DFT results

crystal, space group, case, method, result, experimental value
SnSiO4, Pmma, at 3 GPa, HSE06@PBE, calculated Eg^dir 4.420 eV, -
K2GeWF12, #65, -, LDA, calculated Eg^dir 1.871 eV, -
LaTaO4, #36, -, HSE06@PBE, calculated Eg^dir 5.474 eV, -
ordered Ta1.5Nb0.5O5, #6, -2.4% isotropic strain within the (010) plane, PBEsol, calculated Eg^dir 2.209 eV, -
Hf3ZrS8, C2/m, -, HSE06@PBE, calculated Eg^dir 1.770 eV, -
hexagonal La2O3, P-3m1, at 3 GPa, AM05, calculated Eg^dir 3.955 eV, "La2O3 (C-form, Ia-3): optical gap = 5.6 eV (film, onset of strong absorption, UV absorption edge)"
InB3N3P, #25, -, LDA, calculated Eg^dir 0.163 eV, -
CdZn2S3, #156, -, GW (G₀W₀@PBE), calculated Eg^dir 2.517 eV, -
ordered Mg0.25Cd0.5Zn0.25S, #156, -, PBEsol, calculated Eg^dir 1.447 eV, -
InGa5N6, #8, -2% isotropic strain within the (001) plane, HSE06@PBE, calculated Eg^dir 2.309 eV, -
Al2SeS, R3m, +1.2% biaxial strain in the (0001) plane, r²SCAN+rVV10, calculated Eg^dir 2.629 eV, -
CaInNH2, #187, -, PBE+D3(BJ), calculated Eg^dir 0.605 eV, -
ScAlO3, #167, -, PBEsol, calculated Eg^dir 3.957 eV, -
AuGaCl4, #12, -, HSE06, calculated Eg^dir 2.708 eV, -
cubic SrTiO3, -, optimized from Pm-3m input geometry, LDA, calculated Eg^dir 2.137 eV, "smallest direct gap = 3.77 eV (cubic perovskite, single crystal, 300 K, spectroscopic ellipsometry)"
InN, #216, -3% isotropic strain within the (001) plane, HSEsol, calculated Eg^dir 0.308 eV, "unstrained InN (zincblende, F-43m): band gap = 0.61 eV (direct)"
SrMnO3, I4/mcm, -, HSE06, calculated Eg^dir 1.819 eV; max. atomic spin moment ms 2.821 Bohr magnetons, "SrMnO3 (4H hexagonal perovskite, P63/mmc): band gap = 2.5 eV (film, UV-Vis transmission); SrMnO3 (cubic, Pm-3m): ordered moment = 2.6 μB (for Mn, 77 K)"
MgCd2S2Se, #156, -2.4% isotropic strain within the (11-20) plane, PBE+D3, calculated Eg^dir 1.100 eV, -
Ba2GaPO6, Pmm2, -, PBE, calculated Eg^dir 1.408 eV, -
K4HgCS, #160, -2% isotropic strain within the (0001) plane, HSE06, calculated Eg^dir 1.053 eV, -
Sr2ZrHfO6, Amm2, started as Amm2, RPBE, calculated Eg^dir 3.986 eV, -
W2S3Se, Cm, at 4 GPa, PBE+D3(BJ), calculated Eg^dir 1.449 eV, -
α-Ga2O3, R-3c, at 15 GPa, PBE, calculated Eg^dir 3.676 eV, "Ga2O3 (α (corundum), R-3c) at ambient pressure: smallest direct gap = 5.3 eV"
layered hexagonal AlN, -, -, HSE06@PBE, calculated Eg^dir 4.510 eV, "AlN (F-43m): smallest direct gap = 5.93 eV (film, spectroscopic ellipsometry)"